According to r2SCAN+rVV10, RbCdBr3 [P63/mmc] has a V/N of 32.5 Å^3/atom.

At the DFT (PBE) level, SiC [R-3] shows a V/N of 12.0 Å^3/atom. When SiC (24-layer polytype, R3m) is measured, the volume is 10.37 Å³/atom (diffraction).

According to a fit to the RPA's screening (on r2SCAN's bands), Tl2InBr3 [Cmcm] has a range-separation parameter μ of 1.14 Å⁻¹.

According to r2SCAN+rVV10, CuZn2AlSe4 [P-42c] has a formation enthalpy of -0.78 eV per atom.

At the r2SCAN+rVV10 level, Cs3K3Gd2Cl12 [P1] shows a ρ_calc of 3.13 g/cm^3, an energy relative to the most stable decomposition products of 16 meV/atom and an E_coh of 3.98 eV per atom.

According to PBEsol+DMFT at 600 K, paramagnetic, BeMnCl4 [Cmcm] (double counting: following, kelvin: 600) has a DMFT band gap in the paramagnetic phase of 5.2 eV, a largest PM-state long-lived site magnetic moment along one axis calculated with DMFT of 4.9 μB and a maximum instantaneous local moment along a single axis (DMFT) of 4.89 μB.

According to DFT (PBE), Mg4Rh7P6 [Im-3m] has a ρ_calc of 6.76 g/cm^3, an energy relative to the most stable decomposition products of -46 meV/atom, an E_coh of 4.72 eV per atom and a N(EF) of 0.31 per eV per atom.

At the r2SCAN meta-GGA level, Ti2Ga3 [P4/m] shows a rigidity modulus of 79 GPa and a tensile modulus of 194 GPa.

At the r2SCAN meta-GGA level, CuMgO2 [Cmme] shows a ρ_calc of 5.28 g/cm^3, an energy relative to the most stable decomposition products of 33 meV/atom and an E_coh of 4.66 eV per atom.

At the r2SCAN meta-GGA level, LuOs2 [Fd-3m] shows a bulk modulus K of 238 GPa.

According to r2SCAN, harmonic, BeSiN2 [P-4m2] has a r2SCAN-calculated lowest optical vibrational frequency at Γ (minus sign for imaginary modes) of 475 cm-1, a highest zone-centre mode frequency from r²SCAN, neglecting LO–TO splitting of 851 cm-1, a lowest r2SCAN phonon frequency at zone-boundary points q = G/2 (negative if imaginary) of 261 cm-1, a largest imaginary phonon frequency (r2SCAN, given as negative, 0 if none) of 0 cm-1, a highest lattice vibrational frequency from the r2SCAN meta-GGA of 1088 cm-1 and a mean vibrational frequency from the r²SCAN functional of 638 cm-1.

At the PET-MAD, harmonic (on a structure that the potential relaxed and DFT didn't) level, RbI2Br [P213] shows a lowest zone-center optical phonon frequency (MLIP, imaginary shown as negative) of 22 cm-1, a MLIP highest zone-center phonon frequency without the non-analytical correction of 159 cm-1, a lowest phonon frequency at cell-doubling wavevectors from a machine-learning potential (negative if imaginary) of 17 cm-1, a largest imaginary phonon frequency from a machine-learning potential (given as negative, 0 if none) of 0 cm-1, an upper limit of the phonon spectrum predicted by an ML potential of 169 cm-1 and a mean phonon frequency ⟨ω⟩ (MLIP) of 68 cm-1.

At the r2SCAN meta-GGA level, TaFe3 [P-4m2] shows a site magnetic moment (max.) of 3.15 μB, a μ_0M_s of 1.47 T, an absolute value of the spin polarization at EF of 2 % and an energy of the lowest non-ferromagnetic order relative to the ferromagnetic state of 52 meV per magnetic atom.

At the HSE06 hybrid DFT level, CaZn2N2 [P-3m1] shows a theoretical band gap Eg of 1.89 eV. Experiment gives it a band gap of 1.92 eV (trigonal, isostructural to CaMg2N2, ceramic, 300 K, photoluminescence).

At the r2SCAN+rVV10 level, TaNI [Pmmn] shows a magnetic moment of 0.00 μ_B/atom.

At the DFT (PBE) level, B2 LuMg [Pm-3m] shows a magnetic moment of 0.00 μ_B/atom.